| compound | space group | system | functional | result | expt. |
|---|---|---|---|---|---|
| (112̄0)-oriented Al1 Cu1 Ti1 surface | P3m1, trigonal | 5.6 Å thick film | rev-vdW-DF2 | calculated band gap Eg 0.00 eV | - |
| TiMoN2 | P-3m1 | - | PBE | near-Fermi-level density of states (DOS, window half-width ≈ 0.4 eV) 0.364 states/eV per atom | - |
| Nb2 S1 Se3 | P3m1, trigonal | neutral B interstitial defect (Bᵢ), 24 atoms per supercell, pure elements as reference | r2SCAN+D3(BJ) | formation energy 0.44 eV | - |
| Ga1 H1 Sn1 Sr1 | P3m1, trigonal | - | PBE | unit-cell edge length a 4.483 Å; lattice constant c 5.185 Å | a = 4.483, c = 5.191 Å (diffraction) |
| Cd1 Pb1 Se3 Sn1 | Cm, monoclinic | - | PBEsol | V/N 25.7 A^3/atom | - |
| Li2 Nb1 O6 Ta1 | R3, rhombohedral | - | MACE-MPA-0+D3(BJ) (machine-learned potential) | bulk modulus K 119 GPa | - |
| Al2 As1 P1 | R3m, rhombohedral | Sn-for-Al substitution (SnAl) (next to 1 As and 3 P), 1-in-14 replacement | PBE+D3 | calculated widest band gap in the vicinity of the Fermi level 1.427 eV; calculated HOMO-LUMO energy gap ΔEHL 0.000 eV | - |
| InAlN2 | Pmc21 | (010) surface, 11.6 Å film | PBE | electron affinity 4.19 eV | - |